When ZnGaAlTe4 (space group #82) is calculated with DFT-HSE06, the theoretical least direct gap is 2.47 eV. When Pb2CrF7 (space group #14) is calculated with r²SCAN+U, the theoretical least direct gap is 3.49 eV. When NbV3O8 (space group #10) is calculated with DFT-HSE06, the theoretical least direct gap is 1.93 eV, the density is 4.96 g/cm³ and the energy above competing phases is 28 meV/atom. We ran DFT-HSE06 on SrCl2F8 (space group #97) and found that its theoretical least direct gap is 5.49 eV. When K2ZnSiTe4 (space group #15) is calculated with DFT-HSE06, the theoretical least direct gap is 1.77 eV. When Heusler Ru2CrGe is calculated with DFT-HSE06, the theoretical least direct gap is 0.35 eV. When potassium pentafluorotellurate (KTeF5) (space group #57) is calculated with DFT-HSE06, the theoretical least direct gap is 7.01 eV. We ran DFT-HSE06 on NiGe(BO3)2 (space group #148) and found that its theoretical least direct gap is 5.86 eV, its density is 4.82 g/cm³ and its energy above competing phases is 3 meV/atom. When In2GeI8 (space group C2/m) is calculated with DFT-HSE06, the theoretical least direct gap is 2.52 eV and the theoretical band gap with spin-orbit coupling is 2.22 eV. We ran r²SCANh on Rb3AsS3 (space group #198) and found that its theoretical least direct gap is 3.53 eV, its theoretical band gap with spin-orbit coupling is 3.50 eV, its density is 3.03 g/cm³ and its energy above competing phases is -68 meV/atom. We ran r²SCANh on Rb2LiVS4 (space group #70) and found that its theoretical least direct gap is 2.53 eV, its density is 2.63 g/cm³ and its energy above competing phases is -21 meV/atom. We ran DFT-HSE06 on SrCu3Mn4O12 (space group #204) and found that its theoretical least direct gap is 2.09 eV, its density is 6.09 g/cm³ and its energy above competing phases is 35 meV/atom. When Na2ZrBr6 (space group R-3) is calculated with DFT-HSE06, the theoretical least direct gap is 3.90 eV and the theoretical band gap with spin-orbit coupling is 3.72 eV. When AsSe2 (space group #5) is calculated with DFT-HSE06, the theoretical least direct gap is 1.89 eV and the theoretical band gap with spin-orbit coupling is 1.73 eV. When Cs3InO3 (space group P21/c) is calculated with DFT-HSE06, the theoretical least direct gap is 3.66 eV. When yttrium indium oxide (YInO3) (space group #221) is calculated with DFT-HSE06, the theoretical least direct gap is 3.80 eV, the density is 6.17 g/cm³ and the energy above competing phases is 710 meV/atom. We ran DFT-HSE06 on BGSe (BaGa4Se7) (space group #7) and found that its theoretical least direct gap is 2.56 eV, its density is 4.92 g/cm³ and its energy above competing phases is 10 meV/atom. Measurements on BaGa4Se7 (Pc) find a band gap of 2.64 eV. We ran DFT-HSE06 on Mg2SeS (space group P-4m2) and found that its theoretical least direct gap is 3.83 eV. We ran DFT-HSE06 on strontium yttrium tantalate (Sr2YTaO6) (space group #87) and found that its theoretical least direct gap is 5.51 eV. In the lab, Sr2YTaO6 (P21/c) shows a band gap of 4.7 eV (powder, diffuse reflectance). When TiSnO4 (space group #113) is calculated with DFT-HSE06, the theoretical least direct gap is 3.49 eV. We ran DFT-HSE06 on LuAsP4 (space group #11) and found that its theoretical least direct gap is 1.14 eV and its theoretical band gap with spin-orbit coupling is 0.75 eV. When Ba3ZrNb2O9 (space group P63/mmc) is calculated with DFT-HSE06, the theoretical least direct gap is 1.63 eV. When RbCuO2 (space group Cmcm) is calculated with DFT-HSE06, the theoretical least direct gap is 3.41 eV. When Ca3SbN (space group #221) is calculated with DFT-HSE06, the theoretical least direct gap is 1.10 eV. We ran DFT-HSE06 on silicon phosphide (SiP) (space group #160) and found that its theoretical least direct gap is 2.77 eV. As measured, SiP (Cmc21) has a band gap of 1.71 eV. We ran DFT-HSE06 on thortveitite-type magnesium pyroarsenate and found that its theoretical least direct gap is 5.52 eV. When aluminum antimonide (AlSb) (space group #216) is calculated with DFT-HSE06, the theoretical least direct gap is 2.24 eV. Measurements on AlSb (F-43m) find a smallest direct gap of 2.22 eV (300 K, optical). When BaGa2SiSe6 (space group #1) is calculated with DFT-HSE06, the theoretical least direct gap is 3.29 eV, the density is 4.76 g/cm³ and the energy above competing phases is 16 meV/atom. When BaGa2SiSe6 (alloy, R3) is measured, the band gap is 2.88 eV. When BaGa2SiSe6 (trigonal, R3) is measured, the density is 4.984 g/cm³ (calculated from X-ray cell). We ran DFT-HSE06 on La4MgMo2O12 (space group #148) and found that its theoretical least direct gap is 1.82 eV, its density is 6.75 g/cm³ and its energy above competing phases is 61 meV/atom. When ordered AgAlTe1.5S0.5 (space group #5) is calculated with DFT-HSE06, the theoretical least direct gap is 2.13 eV and the theoretical band gap with spin-orbit coupling is 2.00 eV. When Ca2Fe7O11 (space group C2/m) is calculated with DFT-HSE06, the theoretical least direct gap is 1.05 eV. When InAl2N3 (space group #36) is calculated with DFT-HSE06, the theoretical least direct gap is 3.55 eV, the density is 4.94 g/cm³ and the energy above competing phases is 34 meV/atom.